Computed values

C2H18CdN2O12S2 (P-1), +1.6% biaxial strain in the (001) plane
functional: rVV10
remark: doubtful: the cell isn't fully relaxed
CBM effective mass: 0.81 m₀

MgPd3 (No. 59), at 3 GPa
functional: r²SCAN
cell volume per atom: 15 Å³ per atom

CdI2-type nickel dioxide, uniaxial strain ε = -1.6% along [1-100]
functional: PBEsol0
theoretical band-gap energy: 3.5 eV

Hf3Ta2N5 (No. 12)
functional: PET-MAD-S 1.6 (machine-learned potential)
cell volume per atom: 11 Å³ per atom

Zr5Sb4 (No. 193), (11-20)-plane biaxial strain: -3%
functional: PBEsol
cell volume per atom: 21 Å³ per atom

bcc iron (No. 229), (110)-plane biaxial strain: +1%
functional: OFR2
magnetic moment: 2.2 μ_B/atom
lab value: unstrained Fe (bcc, Im-3m): saturation moment per atom 2.2 μB

Be2CuScTe4 (No. 121)
functional: TASK
CBM effective mass: 0.84 m₀

CoCu4Al5 (No. 12)
functional: r²SCAN
cell volume per atom: 13 Å³ per atom

Co5PtCu (No. 107), strained +1.5% in shear between [110] and [001]
functional: PBEsol
electronic DOS in a window of about ±0.2 eV centered on the Fermi energy: 1.023 states/eV per atom
spin polarization ratio near the Fermi energy: -65.73 %
largest local spin magnetic moment μ_spin: 1.723 μ_B
strain energy Es: 1.233 meV/atom
τ: 2.327 GPa

YSc2In2N5 (No. 160)
functional: r²SCAN
directional harmonic mean hole mass ⟨1/mh*⟩⁻¹: 0.431 m₀

Ru3Ga2B2 (No. 65), uniaxial strain ε = +3.6% along [001]
functional: PBEsol
cell volume per atom: 11 Å³ per atom

In5AlP3Sb3 (No. 156)
functional: MACE-MPA-0 (machine-learned potential)
remark: without LO-TO splitting
highest optical phonon frequency at Γ: 392 cm-1

Au6Cu2Zn (No. 69)
functional: optB88-vdW
theoretical band-gap energy: 0.0 eV

Eu3HgSTe3 (No. 160)
functional: PBEsol
magnetic moment: 2.6 μ_B/atom

TaSn2 (No. 70)
functional: r²SCAN-L
electronic DOS in a window of about ±0.4 eV centered on the Fermi energy: 0.509 states/eV per atom

Hf2Nb2WC5 (No. 160)
functional: MACE-MPA-0 (machine-learned potential)
bulk modulus B: 323 GPa

Tl3SeO4F (No. 140)
functional: PBEsol
cell volume per atom: 18 Å³ per atom

CrRuP (No. 62)
functional: BLYP
largest local spin magnetic moment μ_spin: 2.554 μ_B

BST50 (No. 25)
functional: MACE-MPA-0+D3(BJ) (machine-learned potential)
remark: without LO-TO splitting
highest optical phonon frequency at Γ: 770 cm-1

lead hafnate (No. 38), using the PbTiO3 cell parameters
functional: WC
directional harmonic mean hole mass ⟨1/mh*⟩⁻¹: 0.437 m₀

C4H6Te4 (P21/c)
functional: LDA
remark: doubtful: it includes the strain energy of another functional's geometry
E_form: 0.2 eV/atom

CdPb4SSe4 (I4/m)
functional: HSE06
theoretical band-gap energy: 1.3 eV

Nb6CoPt (Pm-3)
functional: PET-OMat-S (machine-learned potential)
remark: without LO-TO splitting
highest optical phonon frequency at Γ: 295 cm-1

WInO4 (P-3m1), -1% biaxial strain in the (10-10) plane
functional: PBEsol
cell volume per atom: 18 Å³ per atom

Al4N2PAs (No. 160)
functional: PET-OMat-S (machine-learned potential)
cell volume per atom: 16 Å³ per atom

Mn2Co21B6 (No. 225), (001)-plane biaxial strain: -1.5%
functional: PBEsol
theoretical density: 8.807 g/cc
mean distance to the closest neighbouring atom: 2.063 Å
d_min(Mn–first shell): 2.301 Å
longest Mn bond length in the first coordination shell: 2.301 Å
relative change in the (001) interplanar spacing: 1.363 %

SrPd3Au2 (No. 191)
functional: r²SCAN
lattice parameter a: 5.522 Å
c-axis lattice parameter: 4.480 Å
theoretical density: 11.24 g/cc
mean distance to the closest neighbouring atom: 2.822 Å

SnGeTe3 (P-31m), -3% biaxial strain in the (0001) plane
functional: r²SCAN+rVV10
relative change in the (0001) interplanar spacing: 3.088 %

CaZnO2 (No. 59)
functional: rigid-ion Morse (force field)
remark: without LO-TO splitting
highest optical phonon frequency at Γ: 617 cm-1

PtNi4 (I4/mmm), no spin
functional: PBEsol
electronic DOS in a window of about ±0.4 eV centered on the Fermi energy: 2.148 states/eV per atom
energy with respect to the ferromagnetically initialized state: 32.70 meV per Ni atom

BaLuTe2Cl (P4/mmm)
functional: PET-MAD-S 1.6 (machine-learned potential)
remark: without LO-TO splitting
highest optical phonon frequency at Γ: 312 cm-1

N-niobia, (001)-plane biaxial strain: -1%
functional: HSE06
theoretical direct band gap: 3.666 eV
strain energy Es: 3.766 meV/atom
average in-plane stress (tensile positive): -4.344 GPa
lab value: unstrained Nb2O5 (orthorhombic, Pbam): band gap 3.5 eV